First-principles data

Cr1 Ga1 Se3 (Cmc21) | r2SCAN+rVV10 | length of lattice vector a: 3.774 Å | cell length b: 19.26 Å | c: 6.155 Å | ρ_calc: 5.324 g/cm^3 | average nearest-neighbor distance: 2.418 Å | average bond length from Se to its 3 closest atoms: 2.492 Å
Al1 La1 Y1 Zn1 (F-43m), Zr_La defect, 1 in 8 | r2SCAN meta-GGA | length of lattice vector a: 7.338 Å | average bond length at the dopant site (8 nearest neighbors): 2.983 Å | change in average atomic volume: -2.464 %
Al2 Ga3 In1 Sb6 (C2) | r2SCAN meta-GGA | length of lattice vector a: 6.218 Å | cell length b: 18.66 Å | c: 6.213 Å
MoAl12 (Im-3), Ni substituting for Al, 2.08% Ni | r2SCAN meta-GGA | length of lattice vector a: 7.515 Å | average bond length at the dopant site (11 nearest neighbors): 2.729 Å | change in average atomic volume: -0.822 %
Ni1 O6 Po1 Sr2 (C2/m), Se_O defect (5-fold site), 1 in 18 | r2SCAN meta-GGA | length of lattice vector a: 9.967 Å | cell length b: 5.587 Å | c: 5.763 Å | average distance from the dopant site to its nearest neighbor: 2.218 Å | change in average atomic volume: 6.387 %
theta-Al2O3, Pb_Al defect (6-fold site), 1 in 12 | r2SCAN meta-GGA | length of lattice vector a: 12.01 Å | cell length b: 2.989 Å | c: 5.710 Å | average bond length at the dopant site (6 nearest neighbors): 2.279 Å | change in average atomic volume: 6.315 %
Ga1 O1 Sr3 (Pm-3m) | r2SCAN meta-GGA | length of lattice vector a: 5.119 Å | ρ_calc: 4.316 g/cm^3 | average nearest-neighbor distance: 2.771 Å | average bond length from Ga to its 12 closest atoms: 3.620 Å
La2PdAgGe2 (P-6m2), Au substituting for Ag, 25% Au | r2SCAN meta-GGA | length of lattice vector a: 4.413 Å | c: 8.452 Å | average bond length at the dopant site (3 nearest neighbors): 2.546 Å | change in average atomic volume: -0.119 %
Al4 Co2 Cu1 Ni1 (Amm2) | r2SCAN meta-GGA | length of lattice vector a: 4.081 Å | cell length b: 5.623 Å | c: 8.210 Å
cubic BaSnO3, Cd_Sn defect, 1 in 8 | r2SCAN meta-GGA | length of lattice vector a: 4.162 Å | average bond length at the dopant site (6 nearest neighbors): 2.188 Å | change in average atomic volume: 2.236 %
In1 Sb1 Te2 (R-3m) | r2SCAN meta-GGA | length of lattice vector a: 4.472 Å | c: 22.23 Å
Ca3 Ga9 Pt2 (C2/m), Mg_Ca defect (16-fold site), 1 in 6 | r2SCAN meta-GGA | length of lattice vector a: 13.18 Å | cell length b: 9.899 Å | c: 4.237 Å | average bond length at the dopant site (16 nearest neighbors): 3.287 Å | change in average atomic volume: -0.536 %
MgHf3N (Cmcm) | r2SCAN meta-GGA | length of lattice vector a: 3.266 Å | cell length b: 11.83 Å | c: 9.186 Å | ρ_calc: 10.74 g/cm^3 | average nearest-neighbor distance: 2.378 Å | shortest interatomic distance: 2.206 Å
Zr3Fe (Cmcm) | r2SCAN meta-GGA | length of lattice vector a: 3.256 Å | cell length b: 10.92 Å | c: 8.969 Å | ρ_calc: 6.863 g/cm^3 | average nearest-neighbor distance: 2.575 Å | average bond length from Zr to its 2 closest atoms: 2.579 Å [expt.: a = 3.322, b = 10.973, c = 8.822 Å (polycrystal, powder XRD, on the paper's own axes)]
wurtz-stannite Cu2HgSiSe4 | r2SCAN meta-GGA | length of lattice vector a: 8.039 Å | cell length b: 6.811 Å | c: 6.591 Å
MgMnNi2N (P4/mmm) | r2SCAN meta-GGA | length of lattice vector a: 3.869 Å | c: 3.864 Å | ρ_calc: 6.048 g/cm^3 | average nearest-neighbor distance: 2.093 Å | average bond length from Mn to its 2 closest atoms: 1.932 Å